First-principles data

Crystal; Symmetry; System; Method; Volume [Å³ per atom]; expt.
rhombohedral hafnium zirconium titanium nitride (Hf2ZrTi2N5); R-3m; -0.75% [0001] uniaxial strain; MACE-MPA-0 (machine-learned potential); 11; -
rhombohedral ordered Sc0.5In0.5N; R-3m; -1.5% [0001] uniaxial strain; r2SCAN; 12; -
monoclinic tin copper oxide (Sn7CuO8); Cm; -; rev-vdW-DF2; 18; -
trigonal Zr6CO; P312; -; r2SCAN; 19; -
ZrSiO4; I41/amd; -1.5% uniaxial strain along [110]; r2SCAN; 11; unstrained ZrSiO4 (I41/amd): volume = 10.86 Å³/atom (diffraction)
trigonal ordered Ga0.5Al0.5N; P3m1; -; LDA; 11; -
tetragonal magnesium bismuth tantalum nitride (Mg2BiTaN4); I-4m2; -; PBE; 13; -
tetragonal strontium copper oxide (SrCu2O2); I41/amd; -; PBE; 15; -
pyrite-type OsS2; Pa-3; -; r2SCAN; 15; volume = 14.79 Å³/atom (diffraction)
Cr5AgGa3; P63/mcm; -; PBE; 14; -
cubic intermetallic Ni3AuAl; P213; -; PBE; 13; -
tetragonal Cs2FBr; P4/mmm; -; PBEsol; 39; -
orthorhombic magnesium tin antimonide (MgSnSb2); Ima2; -; PBE; 28; -
demicheleite-(I) (BiSI); -; -3% [100] uniaxial strain; rev-vdW-DF2; 30; unstrained BiSI (Pnma): volume = 29.62 Å³/atom (diffraction)
orthorhombic Cu3TaAs2I2; Cmm2; -; PBEsol; 24; -
hexagonal ZnSe; -; -; PBE; 24; volume = 22.39 Å³/atom (diffraction)